Computed values

| Crystal | Symmetry | Case | expt. | Method | Remark | Result |
|---|---|---|---|---|---|---|
| BaZrO3 (barium zirconate) | R-3 | - | BaZrO3 (Pm-3m): volume 14.73 Å³/atom (diffraction) | DFT (PBEsol) | - | volume 16.0 Å³ per atom |
| ordered Zr0.5Ti0.5Pd7 | P4/mmm | neutral palladium-site vacancy (V_{Pd}) (site 4 of 5), periodic cell with 32 atoms | - | DFT (PBEsol) | - | density of states within about 0.4 eV of the Fermi level 0.944 states/eV per atom |
| SrCu3 | C2/m | substitutional lanthanum impurity at the strontium site (La_{Sr}) (20-fold site), site fraction 1/9 | - | HSEsol | - | density of states within about 0.4 eV of the Fermi level 0.374 states/eV per atom |
| Cs2In2As2O | C2/m | substitutional sulfur impurity at the arsenic site (S_{As}), site fraction 1/8 | - | hybrid DFT (HSE06) | - | calculated widest gap near the Fermi level 1.383 eV; calculated gap between filled and empty levels 0.000 eV |
| Sr2PtZn | P21/m | (100) surface, 11.5 Å film | - | N12 | doubtful | density of states within about 0.2 eV of the Fermi level 0.476 states/eV per atom |
| CaZnAs | C2/m | (010) surface, film 4.2 angstroms in thickness | - | hybrid DFT (HSE06) | - | calculated smallest direct gap 1.167 eV |
| 1T-PtS2 | P-3m1 | Re substituting for Pt, 1 in 9 | - | DFT (LDA) | - | calculated gap between filled and empty levels 0.000 eV |
| CdHg4S5 | Cm | - | - | Stillinger-Weber (force field) | - | volume 25.1 Å³ per atom |
| A15 niobium-tin | - | substitutional germanium impurity at the niobium site (Ge_{Nb}), site fraction 1/24 | - | DFT (PBEsol) | - | density of states within about 0.4 eV of the Fermi level 0.944 states/eV per atom |
| Fe2CoPt3 | Cmmm | (010) surface, film 5.7 angstroms in thickness | - | DFT (r2SCAN) | - | surface energy 2.25 J/m² |
| scheelite strontium tungstate | I41/a | (101) surface, film 14.8 angstroms in thickness | - | r2SCAN+SOC | - | ionization energy 6.15 eV |
| Ba3Au4Cu2 | C2/m | (001) surface, film 8.7 angstroms in thickness | - | SOGGA | doubtful | density of states within about 0.2 eV of the Fermi level 0.349 states/eV per atom |